Experiment gives unstrained Y6WO12 (Fm-3m) a density of 6000 kg/m³. Experiment gives unstrained Y6WO12 (R-3) a = 9.751, c = 9.309 Å (diffraction). hybrid DFT (HSE06) predicts that Y6WO12 (yttrium tungsten oxide) (R-3, rhombohedral) (uniaxially strained by +1.2% along [0001]) has an a of 9.713 Å, a lattice parameter c of 9.421 Å, a ρ of 5.885 g/cm3, a mean nearest-neighbour distance of 2.087 Å, a shortest W–neighbor distance in the first coordination shell of 1.929 Å and a longest W bond length in the first coordination shell of 1.929 Å.